Computed values

| compound | space group | lab value | theory | result |
|---|---|---|---|---|
| Ni14PdCu | Amm2 | - | r2SCAN meta-GGA | DOS(EF) 1.13 per eV per atom |
| La2NiNpS5 | Cmc21 | - | r2SCAN meta-GGA | density of states at the Fermi level with spin-orbit coupling 0.37 per eV per atom |
| Ni5Te | P-62m | - | r2SCAN meta-GGA | formation enthalpy 0.09 eV/atom |
| AgZnCo2F8 | Cmmm | - | r2SCAN+U | EFG Vzz (Ag) 22.4 ×10²¹ V/m²; η of the EFG at Ag 0.24; EFG Vzz (Zn) -0.71 ×10²¹ V/m²; η of the EFG at Zn 0.65; size of the Zn NMR quadrupolar coupling CQ 2.09 MHz; frequency of the uppermost Zn NQR line 0.585 MHz |
| La2Au4GaSn3 | P-4m2 | - | r2SCAN meta-GGA | Im ε_inter at ħω = 3 eV 13; Im ε_inter at ħω = 5 eV 6.4 |
| AgMg3S4 | Pm-3m | - | r2SCAN meta-GGA | number of 4d electrons per silver atom in filled states 9.6; normalized first moment of the occupied Ag 4d projected density of states about EF -4.32 eV; number of 3p electrons per sulfur atom in filled states 5.3; normalized first moment of the occupied S 3p projected density of states about EF -3.00 eV |
| HgCdNiF6 | P-31c | - | r2SCAN+U | Ni-site μ_spin magnitude (incl. SOC) 1.75 μB |
| orthorhombic silicon diphosphide | Pnma | smallest direct gap 2.26 eV (orthorhombic layered, polarisation-resolved reflectance contrast), optical gap 2.06 eV (5.5 K, A-exciton photoluminescence) | HSE06 hybrid DFT | calculated direct band gap 2.02 eV; calculated fundamental gap including spin–orbit effects 2.00 eV |